Computed values

Crystal & Space group & System & Method & Remark & Result & experiment \\
\hline
Rb$_{2}$AgTaS$_{4}$ & Fddd, No. 70 & - & DD-RSH-CAM with spin-orbit coupling & - & calculated E$_{gap}$ 4.7 eV & - \\
TaNbW$_{2}$ & Immm, No. 71 & - & RPBE & - & RPBE adsorption energy of H -0.86 eV; RPBE adsorption energy of N -1.90 eV & - \\
Cd$_{2}$TeSe & P$\bar{4}$m2, No. 115 & - & HSE06+D3 & - & net magnetization 0.0 μB/atom & - \\
CaNiGa$_{2}$ & Cmcm, No. 63 & - & DFT-r2SCAN & - & elastic shear modulus 40 GPa; tensile modulus 100 GPa & - \\
Li3BN2 & P42/mnm & - & DFT-r2SCAN & - & cell volume per atom 9 Å^3/atom & volume 9.45 Å³/atom (diffraction) \\
LuBi$_{17}$Sc$_{6}$O$_{36}$ & P1, No. 1 & - & r2SCANh & - & net magnetization 0.0 μB/atom & - \\
YAl$_{3}$C$_{3}$ & P6$_{3}$/mmc, No. 194 & - & DFT-r2SCAN & - & incompressibility 168 GPa & - \\
ZrRhGa & P$\bar{6}$2m, No. 189 & - & DFT-r2SCAN & - & cell volume per atom 17 Å^3/atom & - \\
Sr3Fe2O5 & Immm & - & DFT-r2SCAN & - & elongation of the equilibrium crystal shape 1.014; equilibrium crystal shape (ECS) flatness 1.16; largest {hkl} Wulff area fraction 39 %; weighted surface energy of the Wulff shape 0.85 J/m²; 5 nm particle formation energy -2.289 eV/atom; sphericity Ψ of the equilibrium particle shape 0.88 & - \\
Sc$_{3}$ZrO & Cm, No. 8 & (100) face & DFT-r2SCAN & - & ΔE$_{ads}$ of undissociated NH$_{3}$ at the r²SCAN level -1.05 eV & - \\
β-zirconium monosilicide & Cmcm, No. 63 & - & DFT-r2SCAN & - & formation energy -1.0 eV/atom & ZrSi (FeB type, Pnma): formation enthalpy -37 kcal/mol, or -0.802 eV/atom (298 K) \\
Tl3GdBr6(021) surface & No. 5 & - & r2SCAN+rVV10 & - & specific surface energy 0.2 J/m² & - \\
Mg$_{8}$HfPd$_{40}$Sb$_{7}$ & I4/mmm, No. 139 & - & DFT-r2SCAN & - & net magnetization 0.0 μB/atom & - \\
ErPSe$_{4}$ & P$\bar{1}$, No. 2 & - & r2SCAN+D4 & - & incompressibility 20 GPa & - \\
Sc6CN2 & C2/m & (20-1) surface & the study of adsorption in HSE06 (starting from r2SCAN's structures) & - & H adsorption energy (HSE06) -1.39 eV; N adsorption energy (HSE06) -2.30 eV; HSE06 adsorption energy difference ΔE_H* − ΔE_N* 0.90 eV & - \\
Ag$_{3}$BiSe$_{4}$ & C2/m, No. 12 & neutral silver vacancy defect & r2SCAN+rVV10 & - & total magnetic moment difference (cell with one vacancy minus perfect cell) 0.00 μB & - \\
Ca$_{4}$Ni$_{2}$CuC$_{5}$ & C2/m, No. 12 & (201) face, non-spin-polarized & DFT-r2SCAN & - & E$_{vac}$ − E$_{F}$ 3.2 eV & - \\
dicyanogen & Pbca, No. 61 & - & r2SCAN+rVV10 & - & formation energy 0.7 eV/atom & - \\
AuO & P2$_{1}$/c, No. 14 & - & DFT-r2SCAN & - & elastic shear modulus 28 GPa; tensile modulus 77 GPa & - \\
BeInAlTe4 & I-4 & - & r2SCAN+rVV10 & - & ρ$_{calc}$ 5.17 g/cm^3; signed distance to the hull of all other phases (positive above) -4 meV atom⁻¹; cohesive energy of the solid 3.36 eV/atom & - \\
Y$_{9}$In$_{3}$O$_{2}$ & P$\bar{3}$m1, No. 164 & - & DFT-r2SCAN & - & cell volume per atom 24 Å^3/atom & - \\
delafossite AgScO$_{2}$ & R$\bar{3}$m, No. 166 & (01$\bar{1}$2) face & HSE06, as a correction to r2SCAN & - & EA (HSE06) 2.60 eV; HSE06 ionization potential 6.15 eV & - \\
scheelite-type BaWO4 & I41/a & - & DFT-r2SCAN & without LO-TO splitting & top zone-centre optical mode 938 1/cm & highest zone-centre phonon 926 cm⁻¹ (scheelite, single crystal, 300 K, Raman scattering) \\
Sr$_{4}$CuFe$_{3}$O$_{12}$ & Im$\bar{3}$m, No. 229 & - & r2SCAN+U & - & net magnetization 0.5 μB/atom & - \\